First-principles data

PBE+U predicts that LiNiF4 (Cmmm) has a maximum site-projected spin moment of 2.348 μB. DFT (PBE) predicts that FeNiP (Pm) (+2% biaxial strain in (010), no Poisson relaxation) has a maximum site-projected spin moment of 2.102 μB and a mean biaxial stress (tension positive) of 8.723 GPa. As measured, NiO (Fm-3m) has an ordered moment of 1.93 μB (for Ni). MS2 gives NiO (Fm-3m) (remark: not the ground state) a maximum site-projected spin moment of 1.702 μB. r2SCAN meta-GGA gives SrP2Cr2O8 (P1) a maximum site-projected spin moment of 3.730 μB. Experiment gives Ba2NiMoO6 (Fm-3m) an ordered moment of 2.04 μB (for Ni, by neutron diffraction, on a powder). DFT (PBE) predicts that double perovskite Ba2NiMoO6 (Fm-3m) (at 4 GPa) has a maximum site-projected spin moment of 1.589 μB. DFT (PBE) predicts that TiBr2 (Fm-3m) has a maximum site-projected spin moment of 1.634 μB. PBE+U gives Cu2MnO4 (Imma) a maximum site-projected spin moment of 4.000 μB. PBE+U gives FeZn2V2O8 (Cmce) a maximum site-projected spin moment of 3.730 μB. DFT (PBEsol) gives ilmenite-type MnSnO3 (R-3) a maximum site-projected spin moment of 4.004 μB. HSE03 predicts that AgFeF4 (Cmmm) has a maximum site-projected spin moment of 4.314 μB. r2SCAN meta-GGA gives BaInCrF7 (C2/c) a maximum site-projected spin moment of 3.740 μB. DFT (PBE) gives Ti6Fe16Ir7 (Fm-3m) a maximum site-projected spin moment of 2.390 μB. r2SCAN meta-GGA gives CdFeNbO5 (C2/c) a maximum site-projected spin moment of 4.010 μB. DFT (PBE) gives MnAl2Te4 (Fmm2) (-2.4% biaxial strain in (001), no Poisson relaxation) a maximum site-projected spin moment of 4.549 μB. DFT (PBE) gives LaFeS3 (R3m) a maximum site-projected spin moment of 2.763 μB. r2SCAN+rVV10 predicts that CrPCl (P3m1) (in the CrAsCl lattice) has a maximum site-projected spin moment of 2.634 μB. PBE+U gives EuAg6In6 (Immm) a maximum site-projected spin moment of 6.750 μB. WC predicts that Eu2InAl3 (R-3m) has a maximum site-projected spin moment of 7.128 μB. HSE06 hybrid DFT predicts that CaCoO2 (P4/mmm) (uniaxial [100] strain of +2%) has a maximum site-projected spin moment of 2.427 μB. r2SCAN meta-GGA predicts that NaSbVO4 (P4322) has a maximum site-projected spin moment of 1.780 μB. PBE+U gives NaAsVO4 (R-3) a maximum site-projected spin moment of 2.620 μB. PBE+U predicts that RbCuVO4 (P31c) has a maximum site-projected spin moment of 0.580 μB. In experiments on MnV2O4 (Fd-3m), the ordered moment is 4.2 μB (for Mn, roughly, at 5 K, by neutron diffraction, on a powder). DFT-LDA gives spinel MnV2O4 a maximum site-projected spin moment of 4.149 μB. DFT-LDA predicts that SbFeO2F2 (C2/c) (under an applied pressure of 4 GPa) has a maximum site-projected spin moment of 3.839 μB.